Q: What does DFT (LDA) give for tetragonal intermetallic FePd4 (I4/m) (↑↑↓)?
A: The calculated bandgap is 0.0 eV.

Q: What does hybrid DFT (HSE06) give for monoclinic lead zirconium oxide Pb2Zr3O8 (C2/m) ((010) biaxial strain, ε_∥ = +1.5%, ε_⊥ = 0)?
A: The average distance from each atom to its closest neighbor is 2.127 angstrom, the shortest O–neighbor distance in the first coordination shell is 2.070 angstrom and the longest O bond length in the first coordination shell is 2.313 angstrom.

Task: estimate the DFT (PBEsol) result for monoclinic intermetallic Co2Cu4Al (C2/m).
Answer: volume per atom 11 Å³ per atom

Task: estimate the DFT (r2SCAN) result for monoclinic Cd5Hg2STe6 (Cm).
Answer: effective mass of electrons 0.06 mₑ

Q: What does r2SCAN+rVV10 give for orthorhombic tin oxide SnO (Cmce)?
A: The effective mass of electrons is 0.31 mₑ.

Task: estimate the HSE12 result for tetragonal Zr3GeO8 (I-42m).
Answer: calculated min. direct gap 6.497 eV

Task: estimate the rVV10 result for C12H36Br2P4Tc (I-42m) (at 3 GPa).
Answer: volume per atom 8 Å³ per atom

Task: estimate the DFT (PBEsol) result for tetragonal intermetallic La2Li3AlSn4 (P-4m2).
Answer: calculated bandgap 0.0 eV

Q: What does MACE-MPA-0+D3(BJ) (machine-learned potential) give for rhombohedral Sr2SiGeH12 (R-3m) (biaxially strained by +2.4% in the (0001) plane)?
A: The strain energy per atom is 2.847 meV atom⁻¹ and the average in-plane normal stress (+ tensile, − compressive) is 1.815 GPa.

Q: What does DFT (r2SCAN) give for tetragonal intermetallic Y2W (I4/mmm)?
A: The density ρ is 7.535 g/cm³, the average distance from each atom to its closest neighbor is 3.009 angstrom, the a-axis lattice constant is 3.401 angstrom, the length of lattice vector c is 13.78 angstrom and the ⟨d⟩ from the Y site to its 14 NNs is 3.594 angstrom.

Task: estimate the DD-r2SCANH result for monoclinic strontium gallium selenide Sr2GaSe4 (P21/c).
Answer: calculated min. direct gap 1.924 eV

Task: estimate the DFT (PBEsol) result for orthorhombic Ga5P3Se3 (Pmm2).
Answer: volume per atom 22 Å³ per atom

Task: estimate the r2SCAN+D3(BJ) result for monoclinic CH7N7O4 (Pc).
Answer: shortest H–neighbor distance in the first coordination shell 1.008 angstrom and longest H bond length in the first coordination shell 1.018 angstrom

Task: estimate the SevenNet-0 (machine-learned potential) result for Cd4ZnS4Se (R3m).
Answer: volume per atom 26 Å³ per atom

Task: estimate the vdW-DF-C09 result for LiSr2AgO4 (P4/mmm).
Answer: formation energy per atom -2.1 eV atom⁻¹

Task: estimate the BLYP result for La2YAg3O6 (C2/m) (remark: doubtful).
Answer: directionally averaged hole effective mass (harmonic mean) 1.619 mₑ

Q: What does DFT (PBEsol) give for cubic intermetallic CaCu4In (F-43m) (at p = 4 GPa)?
A: The volume per atom is 15 Å³ per atom.

Task: estimate the MACE-MPA-0 (machine-learned potential) result for trigonal intermetallic Co6NiTa2Ti2 (P3m1).
Answer: formation energy per atom -0.2 eV atom⁻¹

Q: What does DFT (r2SCAN) give for orthorhombic barium palladium silicide BaPd2Si (Pmmn)?
A: The density ρ is 6.870 g/cm³, the average distance from each atom to its closest neighbor is 2.702 angstrom, the a-axis lattice constant is 4.310 angstrom, the unit cell dimension b is 6.871 angstrom, the length of lattice vector c is 6.175 angstrom and the ⟨d⟩ from the Pd site to its 6 NNs is 2.615 angstrom.

Task: estimate the PBEsol+DMFT result for orthorhombic intermetallic Ru3Co2Rh3 (Pmm2) (under +3% shear between [010] and [001]).
Answer: maximum long-time d-shell magnetic moment in the paramagnetic phase 0.653 μB, largest unscreened (instantaneous) d-shell local moment 1.639 μB and quasiparticle mass enhancement factor m*/m_b 1.550

Task: estimate the BEEF-vdW result for rhombohedral In5N3Sb2 (R3m) (remark: doubtful).
Answer: electronic density of states near the Fermi level (within about 0.2 eV) 0.304 states/eV per atom

Q: What does DFT (r2SCAN) give for rhombohedral calcium platinum oxide CaPt4O8 (R-3m)?
A: The electronic density of states near the Fermi level (within about 0.4 eV) is 0.649 states/eV per atom.

Task: estimate the DFT (r2SCAN) result for stannite Cu2CdSnSe4 (I-42m) (+4.5% shear strain between [100] and [001]).
Answer: strain energy per atom 4.669 meV atom⁻¹ and shear stress 1.358 GPa

Q: What does mBEEF give for rhombohedral potassium lead bromide KPbBr3 (R-3c)?
A: The calculated bandgap is 2.8 eV.

Q: What does PET-OMat-S (machine-learned potential) give for orthorhombic intermetallic TiNbCo5Al (Pmm2) (remark: without LO-TO splitting)?
A: The highest optical phonon frequency at Γ is 348 1/cm.

Task: estimate the DFT (PBEsol) result for rhombohedral intermetallic ZrTiV3Ir (R3m).
Answer: calculated bandgap 0.0 eV

Q: What does hybrid DFT (HSE06) give for CaIrO3-type MgSiO3 (at p = 3 GPa)?
A: The volume per atom is 8 Å³ per atom.
As measured, MgSiO3 (Pbca) at ambient pressure has a volume of 10.39 Å³/atom (diffraction).

Q: What does RPA@r2SCAN give for O (Cmme)?
A: The energy relative to the C2/m phase is 201.6 meV atom⁻¹.

Q: What does DFT (r2SCAN) give for C14H18Br2At2N2 (P-1) (remark: doubtful)?
A: The effective mass of electrons is 4.02 mₑ.

Task: estimate the PET-MAD-S 1.6+D3(BJ) (machine-learned potential) result for cubic H8As2ClF (F-43m).
Answer: formation energy per atom -0.2 eV atom⁻¹

Task: estimate the TM result for Pu2C3-type Y2C3 (+1.6% axial strain in the [001] direction).
Answer: electronic density of states near the Fermi level (within about 0.4 eV) 0.348 states/eV per atom

Task: estimate the DFT (PBEsol) result for TiAlMo12 (P2/m) (at 6 GPa).
Answer: volume per atom 15 Å³ per atom